Rb2Se3 in No. 36
functional: GLLB-SC
theoretical electronic band gap: 1.58 eV

In3AlP3As in Aem2, -1% uniaxial strain along [010]
functional: PBE+D3
theoretical electronic band gap: 0.89 eV

Pd4In in No. 187
functional: PBEsol
theoretical electronic band gap: 0.00 eV

GaAlNP in No. 26, (001) biaxial strain, ε = -1.5%
functional: revPBE+D3
theoretical electronic band gap: 0.28 eV

Ga3AlP3Sb in P3m1, +3% biaxial strain in the (10-10) plane
functional: PBEsol
theoretical electronic band gap: 0.00 eV

Sr3AsSb in No. 221, under an applied pressure of 0.5 GPa
functional: PBEsol+D3(BJ)
theoretical electronic band gap: 0.24 eV

YInF6 in No. 123
functional: GW (G0W0 from PBEsol)
theoretical electronic band gap: 8.31 eV

In2Ga2PSb3 in Amm2, +0.8% biaxial strain in the (001) plane
functional: PBEsol
theoretical electronic band gap: 0.00 eV

LaScO3 in No. 221, fixed LaFeO3 cell
functional: PBEsol
theoretical electronic band gap: 2.69 eV
lab value: unstrained LaScO3 (Pnma): band gap = 6.0 eV (onset of optical conductivity)

Ru2Co in No. 164
functional: LAK
theoretical electronic band gap: 0.00 eV

InGaPAs in P3m1, -0.5% biaxial strain in the (11-20) plane
functional: PBE0@PBE
theoretical electronic band gap: 1.75 eV

PbTi2SiO8 in No. 156, under an applied pressure of 2 GPa
functional: LDA
theoretical electronic band gap: 2.38 eV

WMoTe4 in No. 187
functional: PBE0@PBE
theoretical electronic band gap: 1.77 eV

Ge3Si3N8 in No. 6, -2% strain applied along the [001] axis
functional: PBE
theoretical electronic band gap: 3.43 eV

GeSi2O6 in No. 5
functional: optB88-vdW
theoretical electronic band gap: 4.71 eV

HfWO5 in No. 107, under an applied pressure of 6 GPa
functional: HSE06@PBE
theoretical electronic band gap: 3.39 eV